First-principles data

Calculations on the manganese bismuth oxide Mn2Bi3O7 (Cmc2_1) with PBE+U yield an atomic volume of 15 Å^3/atom.

Calculations on Sn2GeC5 (P3m1) with SevenNet-l3i5 (machine-learned potential) (remark: without LO-TO splitting) yield a top zone-centre optical mode of 1180 cm^-1.

Calculations on InAlN2 (P3m1) with HSE06+D3(BJ) yield a calculated band gap of 1.7 eV. Experimentally, Al0.5In0.5N (alloy, wurtzite, P63mc) has an optical gap of 2.56 eV (film, sputtered on sapphire, degenerate n-type 10^20-10^21 cm-3, Burstein-Moss shifted).

Calculations on Ta2O5 (Cm) (+4.5% shear strain between [010] and [001]) with r2SCAN yield a calculated Eg (direct) of 3.554 eV. Experimentally, unstrained Ta2O5 (Amm2) has a band gap of 4.0 eV (powder, diffuse reflectance).

Calculations on As1 Nb1 Si1 (P4/nmm) with r2SCAN yield a C33 of 319.8 GPa, a C44 of 66.30 GPa, a polycrystalline Poisson's ratio ν (Hill average) of 0.250, a speed of sound (longitudinal, polycrystalline) of 6.554 km/s, a transverse wave speed cT in a polycrystalline solid of 3.782 km/s and a θD from elastic constants of 494.4 K.

With r2SCAN, we obtain for HfTi3O8 (C2/m) (+3.6% shear strain between [001] and [010]) a harmonic mean of the directional hole effective masses of 2.392 m_0, an E_strained − E_unstrained of 5.454 meV per atom and a shearing stress of 4.433 GPa.

With PBEsol, we obtain for Cd1 Ge3 Mg2 O6 (Cm) an a of 13.42 Å, a cell parameter along the b axis of 3.080 Å, a cell parameter along the c axis of 8.208 Å, a density ρ of 4.707 g/cm3, an average nearest-neighbor distance ⟨dNN⟩ of 1.950 Å and a β (conventional cell) of 98.91 °.

With PBEsol, we obtain for B2 CoFe a total magnetic moment per atom of 2.2 Bohr magnetons per atom. As measured, it has a saturation moment per atom of 2.5 μB (0 K).

With mBJ, we obtain for Ga2Al2AsSb3 (R3m) (-2.25% uniaxial strain along [0001]) a harmonic mean of the directional hole effective masses of 0.178 m_0.

With optB88-vdW, we obtain for the scandium silver titanium oxide ScAgTi2O6 (I-42m) an enthalpy of formation of -3.0 eV per atom.

With LDA, we obtain for SrIr2 (Fd-3m) (-3.6% uniaxial strain along [111]) (remark: doubtful: the average over energy may be far from the value at the Fermi level itself, and can even change the other way) a density of states within about 0.2 eV of the Fermi energy of 1.069 states/eV per atom.

Calculations on intermetallic CoAgAl (F-43m) with r2SCAN (remark: not the ground state) yield an enthalpy of formation of 0.5 eV per atom.

With PBE+D3(BJ), we obtain for Al1 B5 N5 P1 (P3m1) (at 4 GPa) a calculated band gap of 0.0 eV.

With PBE+D3(BJ), we obtain for As1 In3 P1 Sb1 (Cm) an enthalpy of formation of -0.1 eV per atom.

Calculations on hcp Ag (started as hcp) with PBE yield a calculated band gap of 0.0 eV. In the lab, Ag (Fm-3m) shows a band gap of 0 eV (a metal, no gap).

Calculations on W2MoSi6 (C222) (-1% biaxial strain in the (001) plane) with PBE yield a maximum first-shell bond length around silicon of 2.669 Å and a (001) out-of-plane strain of 0.675 %.

With r2SCAN, we obtain for the thorium antimonide ThSb2 (P4/nmm) a compression modulus of 77 GPa.

With PET-OMat-S+D3(BJ) (machine-learned potential), we obtain for Ga3 In1 S1 Se3 (P3m1) (+2% biaxial strain in the (0001) plane, other dimensions held) (remark: without LO-TO splitting) a top zone-centre optical mode of 298 cm^-1.

With PBE, we obtain for C1 N1 Nb1 Zr1 (P4/mmm) a density of states within about 0.2 eV of the Fermi energy of 0.358 states/eV per atom and a mean Fermi velocity ⟨vF⟩ of 7.877 10⁵ m/s.

Calculations on the strontium tin titanium oxide Sr2SnTiO6 (Pmm2) with PBE yield a lowest Γ-point phonon frequency excluding acoustic modes (imaginary reported as negative) of -155.1 cm^-1 and a relative permittivity εr (electronic contribution, averaged over directions) of 4.846.

With PBE, we obtain for ordered Ta0.5Nb0.5N (C2) (-3.6% uniaxial strain along [100]) an atomic volume of 11 Å^3/atom.

Calculations on N2 P1 V6 (P-31m) (P-31m order with 33% unlike pairs) with PBE yield a calculated band gap of 0.0 eV.

Calculations on ordered Sn0.5Si0.125Ge0.375 (P3m1) (+3.6% shear strain between [0001] and [11-20]) with PBE yield an average nearest-neighbor distance ⟨dNN⟩ of 2.610 Å, a min. Sn–1NN distance of 2.643 Å and a maximum first-shell bond length around tin of 2.863 Å.

Calculations on ordered Si0.5Ge0.5 (Cm) with PBEsol yield an a of 13.00 Å, a cell parameter along the b axis of 3.922 Å, a cell parameter along the c axis of 9.597 Å, a density ρ of 3.929 g/cm3, an average nearest-neighbor distance ⟨dNN⟩ of 2.379 Å and a β (conventional cell) of 119.5 °.

With PW91, we obtain for a 2D slab of Mo2 Nb2 S5 Se3 (+2% biaxial strain in its plane) a density of states within about 0.2 eV of the Fermi energy of 0.517 states/eV per atom.

With MACE-MPA-0 (machine-learned potential), we obtain for MgMnO2 (R-3m) (remark: not the ground state; without LO-TO splitting) a top zone-centre optical mode of 480 cm^-1.

With PET-OMAD-S (machine-learned potential), we obtain for Cd1 Se1 Sn1 Te1 (P3m1) a lowest Γ-point phonon frequency excluding acoustic modes (imaginary reported as negative) of 43.11 cm^-1.

With r2SCAN, we obtain for B2 Ca1 Co2 O7 (R3c) a maximum local spin moment of 2.960 μB.

With PBE0@PBE, we obtain for the magnesium zinc oxide Mg2ZnO3 (I4/mmm) (-0.8% biaxial strain in the (001) plane) a calculated Eg (direct) of 5.845 eV.

With PBEsol, we obtain for the mercury zinc selenide Hg2ZnSe3 (I-4m2) a density ρ of 7.304 g/cm3, an average nearest-neighbor distance ⟨dNN⟩ of 2.559 Å, an a of 4.205 Å, a cell parameter along the c axis of 18.09 Å and an average Se-site bond length (4 nearest neighbors) of 2.590 Å.

Calculations on Nb8Ni2SiSb (P422) with PET-OMat-S (machine-learned potential) yield an enthalpy of formation of -0.2 eV per atom.

With mBJ, we obtain for the silver tantalum niobium oxide Ag2TaNbO6 (R3) a calculated Eg (direct) of 2.144 eV.